DFT results

As measured, GaP (F-43m) has a volume of 20.24 Å³/atom (diffraction). We ran HSE06 on rock salt gallium monophosphide (space group Fm3̄m) and found that its volume is 16.7 Å³ per atom.
We ran PBEsol+SOC on BiNb₂Rh₂Sb (space group P4̄m2) and found that its net magnetic moment μ is 0.00 Bohr magnetons per atom.
When ordered Mg₀.₅Zn₀.₅S₀.₇₅Se₀.₂₅ (space group P3m1) is calculated with WC, the volume is 21.7 Å³ per atom.
We ran PBEsol+D4 on ordered Mg₀.₇₅Hg₀.₂₅S (space group P4̄3m) (+1% equibiaxial strain in (110)) and found that its static εr is 8.7.